Task: estimate the r²SCAN+rVV10 result for Na2MgSnS4 [C2].
Answer: incompressibility 23 GPa

Q: What does Boltzmann equation in r²SCAN give for Mo2O3 [R-3c]?
A: The fraction of the phonon thermal conductivity carried by interband tunneling at 300 K (r2SCAN BTE) is 0.50 % and the mean fractional phonon linewidth at T = 300 K from r²SCAN Boltzmann transport calculations is 0.47 %.

Task: estimate the r²SCAN+DMFT at 600 K with a fixed double counting result for NbFe6Ge6 [P6/mmm].
Answer: relative resistivity variation (assumed scattering rate 1/τ → 0.1/τ) 9 %, thermoelectric power factor S²σ of the paramagnetic phase at 600 K from DMFT 0.1 μW/(cm K²) and paramagnetic-state electron thermal conductivity at 600 K from dynamical mean-field theory 10.6 W m⁻¹ K⁻¹

Q: What does r²SCAN+DMFT at 600 K with a fixed double counting give for Fe5Co6Ge [Immm]?
A: The relative resistivity variation (assumed scattering rate 1/τ → 0.1/τ) is 6 %, the thermoelectric power factor S²σ of the paramagnetic phase at 600 K from DMFT is 1.9 μW/(cm K²) and the paramagnetic-state electron thermal conductivity at 600 K from dynamical mean-field theory is 12.0 W m⁻¹ K⁻¹.

Q: What does DFT-r2SCAN give for Y₈As₃S₄ [#12]?
A: The plasma energy ħω_p (r2SCAN) is 2.83 eV, the r2SCAN resistivity of a square wire of width 8 nm at 300 K is 72.8 micro-ohm cm, the ρ_ph(77 K) from Ziman's formula with r2SCAN is 6.63 micro-ohm cm, the Drude relaxation time at 300 K (r2SCAN) is 13.5 fs, the temperature coefficient of the phonon-limited resistivity at 300 K is 0.367 % per K and the ρ_max/ρ_min over crystal directions in r2SCAN is 1.08.

Task: estimate the r²SCAN+rVV10 result for La₃GdO [#221].
Answer: average volume per atom 27.7 Å^3/atom

Task: estimate the BSE on r²SCAN result for ZnGa2GeN4 [I-42m].
Answer: N K-edge XLD 0.55 Mb and BSE core-exciton binding energy of the first N K-edge peak -2.0 eV

Q: What does DFT-r2SCAN give for Y₂HgO₄ [#12]?
A: The mass density is 7.08 g/cm³, the energy relative to competing phases is -16 meV atom⁻¹ and the crystal binding energy relative to isolated atoms is 5.76 eV atom⁻¹.

Task: estimate the DFT-r2SCAN result for Mg₃(BO₃)F₃ [#176].
Answer: ε_elec from r2SCAN 2.27

Q: What does DFT-HSE06 give for LiCuIn2Se4 [I-4]?
A: The calculated energy band gap is 1.53 eV.
In the lab, LiCuIn2Se4 (alloy, I-42d) shows a band gap of 1.5 eV.

Q: What does DFT-HSE06 give for magnesium germanium diphosphide [#122]?
A: The calculated direct band gap is 2.11 eV, the calculated electronic band gap E_g with SOC included is 2.10 eV, the mass density is 2.99 g/cm³ and the energy relative to competing phases is 3 meV atom⁻¹.
Experiment gives MgGeP2 (sphalerite, F-43m) a band gap of 2.0 eV and a density of 2.92 g/cm³ (298 K, X-ray).

Q: What does DFT-r2SCAN give for nitratine (NaNO3) [R-3c]?
A: The net spin moment is 0.00 μB per atom.

Q: What does DFT-HSE06 give for SnPN₃ [#4]?
A: The maximum directional lattice thermal conductivity κ_lat at T = 300 K (BTE with HSE06 force constants) is 15.71 W m⁻¹ K⁻¹ and the relative increase in HSE06 κ_ph at T = 300 K with all elements monoisotopic is 1.8 %.

Q: What does r²SCAN+rVV10 give for MgZnS₂ [#33] (temperature: 300)?
A: The κ_L along c at 300 K (r2SCAN-BTE) is 13.60 W m⁻¹ K⁻¹.

Q: What does r²SCAN+D4 give for YSb3Te6 [P21/m]?
A: The calculated Kane energy at the minimum direct band gap is 0.07 eV.

Task: estimate the DFT-r2SCAN result for a Zr₅AlPb₂(111) slab [#140].
Answer: workfunction 3.81 eV

Task: estimate the r²SCAN+rVV10 result for the (110) surface of AgSn2Se3 [Immm].
Answer: surface energy per unit area 0.47 J/m2

Q: What does DFT-r2SCAN give for β-sodium metagallate?
A: The enthalpy of formation is -2.06 eV atom⁻¹.

Task: estimate the r²SCAN+rVV10 result for Ga₄SnSb₂Te [#82].
Answer: enthalpy of formation -0.18 eV atom⁻¹

Q: What does r²SCAN+U give for NiGeF₆ [#148]?
A: The enthalpy of formation is -2.55 eV atom⁻¹.

Q: What does derived from AMSET without the carriers' screening of phonons (r²SCAN's bands fitted to HSE06's, with spin-orbit coupling), and from the phonons' Boltzmann equation (r²SCAN+rVV10) give for stannite-type copper magnesium tin sulfide?
A: The maximum n-type thermoelectric figure of merit at 600 K (κ_L scaled from 300 K) is 0.121.

Q: What does a model fitted to full electron-phonon transport (PBEsol, on bands fitted to HSE06's) give for Rb₂BaBr₄ [#122]?
A: The maximum n-type power factor (direction-averaged, from a model fitted to full matrix elements) is 1.6 μW/(cm K²).

Q: What does DFT-r2SCAN give for Ca4Co3C5 [P-1]?
A: The enthalpy of formation is -0.14 eV atom⁻¹.

Q: What does strained cells' levels (r²SCAN, without spin-orbit coupling) give for Lu3CuGeSe7 [P63]?
A: The electron deformation potential is 2.1 eV.

Q: What does DFT-r2SCAN give for an OsAl(111) slab [#221]?
A: The surface energy per unit area is 2.69 J/m2.

Q: What does linear response in r²SCAN give for Ca2Er3Te6 [C2/m]?
A: The electron-phonon coupling strength is 0.18.

Q: What does r²SCAN+U give for NdFeO3 [Pnma]?
A: The enthalpy of formation is -2.81 eV atom⁻¹.
As measured, NdFeO3 (Pnma) has a formation enthalpy of -1360 kJ/mol (compiled experimental thermochemistry).

Q: What does HSE06, on the structure from r²SCANh, of the electrons alone, at long wavelengths give for calcium indium oxide [#14]?
A: The refractive index from the HSE06 hybrid functional is 1.965 and the HSE06-calculated refractive-index anisotropy Δn is 0.040.

Task: estimate the DFT-r2SCAN result for CdInPSe [#160].
Answer: mass density 5.15 g/cm³, energy relative to competing phases 19 meV atom⁻¹ and crystal binding energy relative to isolated atoms 2.90 eV atom⁻¹

Task: estimate the r²SCAN's bands fitted to HSE06's (with spin-orbit coupling) result for corundum-type lutetium sesquisulfide.
Answer: SOC-included HSE06 gap of the input bands 3.46 eV

Task: estimate the r²SCAN, with independent particles result for Ti₂ZnN MAX phase.
Answer: extinction coefficient κ of the film at a wavelength of 365 nm 2.42 and n_film(365 nm) 1.95

Task: estimate the DFT-r2SCAN result for Zr₃IrN [#63].
Answer: r2SCAN electron-phonon resistivity at 300 K in the lowest-resistivity direction 29.89 micro-ohm cm